Computed values

rev-vdW-DF2 predicts that a two-dimensional crystal of PbBrI (R3m) (2L) (remark: doubtful) has an electron affinity of 4.1 eV. r2SCAN+D3(BJ) gives SnSSe (Cm) a calculated smallest direct gap of 1.226 eV. GGA-PBE predicts that a neutral Se interstitial in chalcopyrite AgAlSe2 (I-42d) (32-atom cell, from the pure elements) has a formation energy of 1.7 eV. GGA-PBEsol predicts that the (10-10) surface of wurtzite CdTe (P63mc) (4.0 Å film) has a calculated smallest direct gap of 1.751 eV. When CdTe (P63mc) is measured, the band gap is 1.47 eV (film, UV-Vis absorption). r²SCAN predicts that the (001) facet of MoSi2-type Hf2Cu (I4/mmm) (t_film = 22.0 Å) has a work function of 3.9 eV. GGA-PBE gives the (0001) surface of hcp La (P63/mmc) (18.2 Å film) a work function of 3.2 eV. Experiment gives La (phase not stated) a work function of 3.3 eV (thermionic). MEAM (force field) predicts that silver (R-3m) has a volume of 17 Å³/atom. In experiments on Ag (Fm-3m), the volume is 17.06 Å³/atom (diffraction). SCAN predicts that SnGeBi4Te8 (P-1) (remark: doubtful: it includes the strain energy of another functional's geometry) has a formation energy of -0.1 eV/atom. PBE+D3(BJ) predicts that a two-dimensional crystal of InGaSe2 (P6_3mc) (1-layer slab) has a mean electron effective mass of 0.16 m_e. GGA-PBE predicts that the (100) surface of LaCo2GeSi (I4mm) (4.0 Å film) has a work function of 3.8 eV. r²SCAN gives a neutral vacancy on the O sublattice (site 1 of 2) in trirutile iron tellurate (36-atom host supercell, chemical potentials taken from the elemental phases) (remark: not the ground state; doubtful: it includes the strain energy of another functional's geometry) a formation energy of 0.6 eV. PW91 predicts that the (11-20) facet of AlBN2 (P3m1) (t_film = 4.3 Å) has an electron affinity of 3.1 eV. SevenNet-0 (machine-learned potential) predicts that the (010) facet of GeSiO4 (P2_1/c) (t_film = 8.7 Å) has a surface energy of 0.8 J/m2. GGA-PBEsol gives the (110) facet of PtHgSn (F-43m) (t_film = 9.1 Å) a mean distance to the nearest neighbour of 2.726 Å, a distance between the film's outermost nuclei of 7.059 Å and a shortest distance between two atoms of 2.690 Å. GGA-PBEsol gives an Ag-for-Cu substitution in Cu2TlTe2 (I4/mmm) (sublattice concentration 1/10) a substitution energy of 0.2 eV. DFT-LDA predicts that the (001) surface of Ba2MnO3 (C2/c) (19.0 Å film) (remark: not the ground state) has a net magnetic moment of 0.8 μB/atom. PBE+D3(BJ) gives a neutral Sr vacancy in SrAu2O4 (I41/a) (28-atom cell) a net spin moment of the cell of 2 μB and a largest spin moment on one atom of 0.165 μB. PBE+D3(BJ) gives NbWS3Se (P3m1) a lattice constant a of 3.253 Å and a lattice constant c of 12.21 Å. GGA-PBEsol predicts that InGa4As5 (I-4) has a bulk modulus of 66 GPa. GGA-PBE gives Ti2Ni2GeSi (P2_1/m) a volume of 14 Å³/atom. GGA-PBEsol gives C11b TaNi2 a density of states within about 0.2 eV of the Fermi level of 0.453 states/eV per atom and a mean Fermi velocity of 4.051 10⁵ m/s. GGA-PBEsol gives the neutral Zn self-interstitial in ZnCdIn4O8 (F-43m) (28-atom simulation cell) a largest shift of a host atom of 1.335 Å. GGA-PBEsol predicts that a neutral vacancy on the La sublattice in LaB4C2 (P4/mmm) (28-atom simulation cell) has a density of states within about 0.4 eV of the Fermi level of 0.239 states/eV per atom. PET-MAD-S 1.6+D3(BJ) (machine-learned potential) gives a two-dimensional crystal of Ti2N2ClBr (Pmm2) (2L) a cleavage energy of 0.3 J/m2. HSE06@PBE gives a neutral Ge vacancy (4-fold site) in Ge5SiN8 (F-43m) (28-atom cell) a calculated widest gap near the Fermi level of 1.486 eV and a calculated gap between filled and empty levels of 0.897 eV. PBE+D3(BJ) gives a Bi-for-Te substitution in Mo2S2SeTe (P3m1) (sublattice concentration 1/4) a substitution energy of 1.2 eV. BLYP predicts that MgCdSSe (P3m1) (remark: doubtful: it includes the strain energy of another functional's geometry) has a formation energy of -1.1 eV/atom. r2SCAN+rVV10 gives a Ta-for-W substitution in WMoS2Te2 (P3m1) (sublattice concentration 1/4) (remark: doubtful: it includes the strain energy of another functional's geometry) a substitution energy of -1.2 eV. GGA-PBEsol gives SiC3 (Imm2) a volume of 8 Å³/atom. HSE06@PBE predicts that the (100) facet of beta-gallium oxide (C2/m) (t_film = 17.9 Å) has a calculated band gap of 4.0 eV. Measurements on bulk Ga2O3 (β, C2/m) find an optical gap of 4.7 eV (single crystal, (100) face, UV transmission). AM05 gives SrRuBi2 (C2/m) (remark: doubtful) a density of states within about 0.4 eV of the Fermi level of 0.437 states/eV per atom. EAM (force field) gives η-TiNi3 (P6_3/mmc) a volume of 12 Å³/atom. In the lab, TiNi3 (P63/mmc) shows a volume of 11.67 Å³/atom (diffraction).